Calculated properties

GFN1-xTB (tight binding) predicts that ordered Si0.5Ge0.5 in #40 (+1.6% uniaxial strain along [100]) has an energy relative to the unstrained cell of 1.882 meV/atom and a uniaxial stress, positive in tension of 1.627 GPa.
DFT-PBEsol predicts that K4InTaCl12 in R-3m (remark: doubtful) has an electron effective mass of 1.76 m_e.
DFT (LDA) predicts that NbNi3 in Pm-3m (at 7.5 GPa) has a magnetic moment of 0.00 μB/atom.
DFT (LDA) predicts that Sc4PtZn in C2/m has a mean distance from the Sc site to its first shell of neighbours of 3.133 Å.
DFT-PBEsol predicts that CrFeBi2 in #164 has a formation energy of 0.41 eV/atom.
rev-vdW-DF2 gives Ge2As2Te5 in P-3m1 (+1% uniaxial strain along [11-20]) a volume of 27.7 Å³/atom.
DFT (r2SCAN) predicts that ordered InSe0.5S0.5 in #31 (-0.8% biaxial strain in the (001) plane) has a lattice constant a of 4.018 Å, a lattice constant b of 4.771 Å, a lattice constant c of 10.87 Å, a density of 5.429 g/cm³, a mean distance to the nearest neighbour of 2.569 Å and a shortest distance from Se to its first shell of neighbours of 2.643 Å.
PBE0 predicts that wurtzite BP in P63mc has a theoretical band gap of 2.49 eV. Measurements on BP (zinc blende, F-43m) find a band gap of 2.0 eV.
DFT-PBE predicts that KMgBi in #129 (+1.5% shear strain between [100] and [001]) has a lowest optical phonon at the zone centre (negative if imaginary) of 52.56 cm⁻¹.
DFT (r2SCAN) gives Cs2K3LiO2Te in #115 a volume of 32.8 Å³/atom.
DFT (r2SCAN) predicts that B2PN in P-4m2 (-1.6% biaxial strain in the (001) plane) has an electron effective mass of 0.29 m_e.
DFT-PBE gives ordered PbZr0.5Ti0.5O3 in #99 (-1% uniaxial strain along [001]) an energy relative to the unstrained cell of 0.186 meV/atom and a uniaxial stress, positive in tension of -0.301 GPa.
GLLB-SC predicts that WMo3S3Te5 in Pm (at 4 GPa) has a theoretical smallest direct gap of 1.159 eV.
DFT (r2SCAN) gives Cd3S2Se in P3m1 a lowest optical phonon at the zone centre (negative if imaginary) of 32.95 cm⁻¹.
MACE-MPA-0 (machine-learned potential) gives delafossite AgTaN2 in #166 (+2% biaxial strain in the (0001) plane) a volume of 14.2 Å³/atom.
DFT-PBE predicts that KCrSe2 in #166 has a density of 4.341 g/cm³, a mean distance to the nearest neighbour of 2.756 Å, a lattice constant a of 3.856 Å, a lattice constant c of 22.20 Å and a mean distance from the K site to its 6 nearest neighbours of 3.259 Å. Measurements on it find a = 3.801, c = 22.056 Å (single crystal, 100 K, single-crystal X-ray diffraction).